| formula | space group | system | functional | remark | result | observed |
|---|---|---|---|---|---|---|
| trigonal HfTiOS | P-3m1 | - | PBEsol+DMFT | - | long-time d-shell moment in the paramagnet (maximum over sites) 0.257 μ_B; largest instantaneous d-shell moment m<sub>inst</sub> 1.587 μ_B; quasiparticle mass renormalisation 1.254 | - |
| monoclinic CoZnSi | P2<sub>1</sub>/m | - | hybrid DFT (HSE06) | - | electronic DOS in a window of about ±0.2 eV centered on the Fermi energy 0.302 states/eV per atom | - |
| Hg2Cl3I | Pmm2 | - | HSE06+D3(BJ) | doubtful: it relaxed to a cell whose proportions differ from the given one's by over 8% | max. Γ phonon freq. (computed cell) 287.3 1/cm | - |
| TiPdNiGa | F-43m | - | DFT-PBEsol | - | frequency of the lowest Γ-point optical mode (negative values denote imaginary frequencies) 88.50 1/cm | - |
| cubic TiVZn<sub>4</sub> | F-43m | - | MACE-MPA-0 (machine-learned potential) | not the ground state | bulk modulus B 125 GPa | - |
| tetragonal In<sub>3</sub>Ga<sub>2</sub>Al<sub>2</sub>P<sub>7</sub> | I-4m2 | - | TPSS | doubtful: it includes the strain energy of another functional's geometry | formation enthalpy -0.4 eV per atom | - |
| La2Ga3C | Imm2 | - | DFT (r2SCAN) | - | cell volume per atom 21 A^3/atom | - |
| α-oxygen (O) | - | - | HSE06+D3(BJ) | - | frequency of the lowest Γ-point optical mode (negative values denote imaginary frequencies) 28.83 1/cm | - |
| rhombohedral Y<sub>3</sub>InS<sub>6</sub> | R3 | - | DFT (LDA) | - | calculated VBM–CBM gap 1.7 eV | - |
| tetragonal Lu<sub>2</sub>WMo | P4mm | - | DFT-PBEsol | - | θ<sub>D</sub> from the mean sound velocity 250.4 K | - |
| Ruddlesden-Popper Ba<sub>2</sub>ZrO<sub>4</sub> | - | - | DFT (LDA) | - | cell volume per atom 16 A^3/atom | volume 17.16 Å³/atom (diffraction) |
| VRuAgZn | F-43m | on the lattice of VRuRhZn | WC | - | net magnetic moment μ 0.2 μB per atom | - |
| delta-Al<sub>3</sub>Ni<sub>2</sub> | - | uniaxial [11-20] strain of -2% | r²SCAN+rVV10 | - | electronic DOS in a window of about ±0.2 eV centered on the Fermi energy 0.237 states/eV per atom | - |
| calcite-type GaBO3 | R-3c | - | DFT-PBEsol | - | C44 86.10 GPa; max. Γ phonon freq. (computed cell) 1232 1/cm; Poisson's ratio from the Hill-averaged bulk and shear moduli 0.275; longitudinal sound velocity v<sub>l</sub> (polycrystalline) 8.355 km s⁻¹; polycrystalline shear wave velocity 4.655 km s⁻¹; θ<sub>D</sub> from the mean sound velocity 752.7 K | - |
| tetragonal AlAs | P4<sub>2</sub>/mnm | uniaxial [110] strain of -3.6% | PET-OMat-S (machine-learned potential) | - | E(ε) − E(0) 6.866 meV per atom; longitudinal stress in uniaxial tension (+) or compression (−) -2.327 GPa | - |
| β-HfMo2O8 | C2/c | +3% uniaxial strain along [100] | hybrid DFT (HSE06) | without LO-TO splitting | ω<sub>max</sub>(Γ) 1068 1/cm | - |